First-principles data

We ran GFN1-xTB (tight binding) on GaAl₄AsP₄ [I-4] and found that its average volume per atom is 21.6 Å3/atom.

We ran DFT-LDA on ordered PbS₀.₅Se₀.₅ [C2/m] and found that its average volume per atom is 26.2 Å3/atom.

When Y2ZnHg [Fm-3m] is calculated with revPBE, the average volume per atom is 25.1 Å3/atom.

When Al4Zr2C5 [R-3m] is calculated with GGA-PBEsol, the average volume per atom is 11.9 Å3/atom. Experiment gives Al4Zr2C5 (R3m) a volume of 11.86 Å³/atom (diffraction).

When NaAgCl2 [Pmmn] is calculated with GGA-PBE, the average volume per atom is 22.8 Å3/atom.

When LiNiOS [P3m1] is calculated with BLYP, the average volume per atom is 12.4 Å3/atom.

We ran GGA-PBEsol on ordered AgBr₀.₇₅Cl₀.₂₅ [Pm-3m] and found that its average volume per atom is 22.3 Å3/atom.

When RuFe₂Co₃ [P4/mmm] is calculated with PET-OMat-S (machine-learned potential), the average volume per atom is 11.8 Å3/atom.

When Sn₃CSi₁₂ [I-4m2] is calculated with r²SCAN, the average volume per atom is 21.1 Å3/atom.

When R8 Si is calculated with GFN1-xTB (tight binding), the average volume per atom is 19.9 Å3/atom. In experiments on Si (Fd-3m), the volume is 20.02 Å³/atom (298 K, diffraction).

We ran PBE+D3(BJ) on In4Sb3As [P-43m] and found that its average volume per atom is 33.7 Å3/atom.

We ran GGA-PBEsol on ordered Zr₀.₅Ti₀.₅Ta₆ [R-3] and found that its average volume per atom is 17.8 Å3/atom.

We ran GGA-PBEsol on AlBN2 [R3m] and found that its average volume per atom is 8.2 Å3/atom.

When NbV₃O₈ [P2/m] is calculated with GGA-PBE, the average volume per atom is 10.7 Å3/atom.

When Ti8V2C3N3 [P3m1] is calculated with GGA-PBE, the average volume per atom is 11.5 Å3/atom.

We ran MACE-MPA-0+D3(BJ) (machine-learned potential) on KLiTaNbO6 [R3] and found that its average volume per atom is 12.5 Å3/atom.